Computed values

Within MACE-MPA-0 (machine-learned potential), NbHf2O6 (space group P-3m1) (-1.2% uniaxial strain along [0001]) is found to have a volume of 10.8 A^3/atom.
Within r2SCAN meta-GGA, hexagonal GaN is found to have a volume of 11.4 A^3/atom. Experimentally, it has a volume of 11.52 Å³/atom (diffraction).
Within MACE-MPA-0 (machine-learned potential), NbTi2N3 (space group Immm) is found to have a volume of 10.0 A^3/atom.
VHfSe4 (space group Cmmm) was studied in DFT (PBEsol), where its volume equals 22.8 A^3/atom.
TiHfSr2O6 (space group P4mm) was studied in MACE-MPA-0+D3(BJ) (machine-learned potential), where its volume equals 13.1 A^3/atom.
half-Heusler BiPtLu (space group F-43m) was studied in LAK, where its volume equals 25.3 A^3/atom.
Within DFT (PBE), rock salt LiCl (space group Fm-3m) (+1% uniaxial strain along [111]) is found to have a volume of 17.3 A^3/atom. Experimentally, unstrained LiCl (Fm-3m) has a volume of 17.00 Å³/atom (diffraction).
Within DFT (PBEsol), Cu4NF (space group P-43m) is found to have a volume of 13.4 A^3/atom.
Within PBE+D3(BJ), ZrHf2S6 (space group C2/m) (-1% biaxial strain in the (001) plane) is found to have a volume of 21.3 A^3/atom.
Within r2SCAN meta-GGA, NbTaLi2O6 (space group R3) (+1.6% biaxial strain in the (0001) plane) is found to have a volume of 10.8 A^3/atom.
Within DFT (PBEsol), ordered PdTe0.5Se0.5 (space group P-6m2) (at 2 GPa) is found to have a volume of 22.7 A^3/atom.
Ti2W (space group I4/mmm) (+0.75% biaxial strain in the (001) plane) was studied in PET-OMAD-S (machine-learned potential), where its volume equals 16.1 A^3/atom.